DFT results

Formula & Symmetry & Theory & Result & lab value \\
\hline
TaNbS & P4/nmm & r²SCAN, from the optical spectrum & plasma energy of the free electrons 3.33 eV & - \\
Rb₂NiS₂ & Immm, #71 & DD-r²SCANH with spin-orbit coupling & computed band gap 3.11 eV & - \\
PtSbP & P2₁3, #198 & a calculation of effective masses (r²SCAN on HSE06+D3's structure, without spin-orbit coupling) & mean hole mass 0.22 mₑ; density-of-states mass of the electrons 3.70 mₑ; electron mass in the lightest direction in r2SCAN 1.27 mₑ; electron mass in the heaviest direction 1.27 mₑ; electrons' distance to the next band at their edge 0.03 eV; density-of-states mass of the holes 1.24 mₑ & - \\
CsRbSnO₂ & P2₁/m, #11 & r²SCAN+rVV10 & density 4.75 g/cm³; energy above competing phases 22 meV/atom; cohesive energy 3.68 eV/atom & - \\
WO₂Cl₂ & Cc, #9 & HSE06+D3 & computed band gap 3.33 eV & band gap = 2.8 eV (UV-vis diffuse reflectance) \\
Pt₃ZnAl₅ & I4̄m2, #119 & r²SCAN+rVV10 & share of sunlight that a flat surface absorbs 19 % & - \\
CsW3O9 & P6/mmm & r²SCAN+rVV10 & computed band gap 0.00 eV & - \\
CaPtB & P6̄m2, #187 & r2SCAN & width of the hyperbolic range of photon energy 1.00 eV; chroma C* 7; lightness L* 76; redness a* -3; yellowness b* -6; least plasma energy over polarisations 2.94 eV & - \\
TiIr₂Zn & Fm3̄m, #225 & r2SCAN & net magnetic moment 0.00 μB per atom & - \\
MgPtGe & Pnma & r2SCAN & formation energy -0.65 eV per atom & - \\
SrNi₃Cd₅ & I4mm, #107 & r2SCAN & computed band gap 0.00 eV & - \\
LiPbLaCl₆ & P3, #143 & HSE06 & computed least direct gap 5.44 eV & - \\